crystal	space group	system	theory	remark	result	experiment
Fe$_{6}$ZnSi (iron zinc silicide)	P2/m	-1.6% uniaxial strain along [100]	PBE	-	longest Zn–X distance (X = first-shell neighbor) 3.018 angstrom; average lateral strain 0.316 %	-
In$_{2}$SeS	R3m	-	PBE+D3	-	volume per atom 28.3 A^3/atom	-
TiVO$_{4}$ (titanium vanadium oxide)	Cm	-1.2% biaxial strain in the (010) plane	PBE	-	cell length a 11.97 angstrom; b-axis lattice constant 3.785 angstrom; c-axis lattice parameter 6.460 angstrom; mass density 3.854 g/cm^3; average nearest-neighbor distance 1.830 angstrom; shortest V–neighbor distance in the first coordination shell 1.709 angstrom	-
YScAl$_{2}$N$_{4}$ (yttrium scandium aluminum nitride)	Pmmm	-	HSE03	-	theoretical E$_{gap}$ 1.67 eV	-
Ta3GeO8	I-42m	-	PBEsol	-	volume per atom 11.0 A^3/atom	-
HgPbO$_{3}$ (mercury lead oxide)	R32	-2% biaxial strain in the (0001) plane	LAK	doubtful	DOS near E$_{F}$ (about ±0.2 eV) 0.086 states/eV per atom	-
cesium cadmium fluoride	Pm$\bar{3}$m	-	LDA	-	mass density 5.989 g/cm^3; average nearest-neighbor distance 2.369 angstrom; cell length a 4.376 angstrom; mean bond length between the Cd site and its 6 nearest neighbours 2.188 angstrom	density = 5.639 g/cm³ (perovskite (cubic), 298 K, X-ray), a = 4.467 Å (cubic perovskite, 300 K, synchrotron powder x-ray diffraction)
LaYAl$_{2}$O$_{6}$ (lanthanum yttrium aluminum oxide)	R32	-	HSE06	-	theoretical E$_{gap}$ 6.28 eV	-
GeBi$_{2}$Sb$_{2}$I$_{2}$	R$\bar{3}$m	-2.4% biaxial strain in the (0001) plane, other dimensions held	rev-vdW-DF2	-	average nearest-neighbor distance 3.068 angstrom; shortest Ge–neighbor distance in the first coordination shell 2.946 angstrom; longest Ge–X distance (X = first-shell neighbor) 2.946 angstrom	-
PdPtSe$_{3}$S	P2$_{1}$	-1.5% uniaxial strain along [010]	HSE06@PBE	-	theoretical E$_{gap}$ 1.14 eV	-
CsRbIn$_{2}$Cl$_{6}$ (cesium rubidium indium chloride)	F$\bar{4}$3m	-	PET-OMat-S (machine-learned potential)	-	lowest q = 0 optical phonon frequency ν$_{opt}$ (minus sign if imaginary) -41.03 1/cm	-
WNbCo6	P4/mmm	+2.4% biaxial strain in the (001) plane	r²SCAN	-	volume per atom 11.8 A^3/atom	-
ScCdInO4	R3m	at 3 GPa	PBE	-	volumetric change -2.136 %	-
PbHgTe2	P3m1	-	SevenNet-l3i5 (machine-learned potential)	-	c$_{44}$ 0.75 GPa; ν (Hill average) 0.434	-
SrSnGe$_{2}$ (strontium tin germanide)	P4/mmm	at 0.5 GPa	PET-OMAD-S (machine-learned potential)	-	volume per atom 23.1 A^3/atom	-
Cd2PbGeAs4	I-4	-	WC	without LO-TO splitting	top zone-centre optical mode 253 1/cm	-